Simulation summary

DFT (PBE) gives the (010) surface plane of Ti2SnGeO8 (Immm) (film thickness 9.8 Å) a calculated smallest direct gap of 0.898 eV.
DFT (PBEsol) gives Tl2TiF6 (P-3m1) a calculated smallest direct gap of 3.813 eV.
HSE06 hybrid DFT predicts that MoSeTe (P3m1) has a calculated smallest direct gap of 1.302 eV.
r²SCAN+rVV10 predicts that the (10-10) surface of hexagonal-diamond Ge (P63/mmc) (3.5 Å film, hydrogen-capped) has a calculated smallest direct gap of 1.706 eV.
PBE+D3(BJ) gives a free-standing 2D crystal of In2TeSe (Cm) (thickness 1 layer) a calculated smallest direct gap of 1.484 eV.
revPBE+D3(BJ) gives the (100) surface plane of KAg2AsO4 (I-42m) (film thickness 8.8 Å) a calculated smallest direct gap of 0.854 eV.
GLLB-SC gives ZrPtS2Se2 (Pm) a calculated smallest direct gap of 0.976 eV.
rev-vdW-DF2 predicts that 3R-GaSe has a calculated smallest direct gap of 0.634 eV. In experiments on GaSe (R3m), the band gap is 2.1 eV (Photoluminescence).
HSE06@PBE predicts that Ga2Se3 (P6122) has a calculated smallest direct gap of 2.037 eV. In experiments on Ga2Se3 (α, sphalerite, F-43m), the smallest direct gap is 2.1 eV.
HSE06@PBE predicts that SiGe3 (R3m) has a calculated smallest direct gap of 0.750 eV.
HSE06 hybrid DFT predicts that the (110) surface plane of CsCl-type CsH (Pm-3m) (film thickness 21.8 Å) has a calculated smallest direct gap of 3.515 eV. When CsH (Fm-3m) is measured, the band gap is 4.4 eV (at zero pressure).
HSE06 hybrid DFT gives the (100) surface of PbGeSSe (Pmn21) (8.0 Å film) a calculated smallest direct gap of 1.417 eV.
DFT (PBE) gives the (10-11) surface of SrCd2As2 (P-3m1) (6.8 Å film) a calculated smallest direct gap of 0.745 eV.
LAK predicts that the (100) surface plane of TaAs (I41md) (film thickness 6.9 Å) (remark: doubtful: the gap is so narrow that the bands may be crossed or inverted) has a calculated smallest direct gap of 0.037 eV.
HSE06@PBE predicts that WSeS (C2/m) has a calculated smallest direct gap of 1.978 eV. Measurements on WSeS (alloy, P63/mmc) find an optical gap of 1.77 eV (1 layer, micro-photoluminescence peak).
LAK predicts that SnGeTe2 (Cm) has a calculated smallest direct gap of 0.259 eV.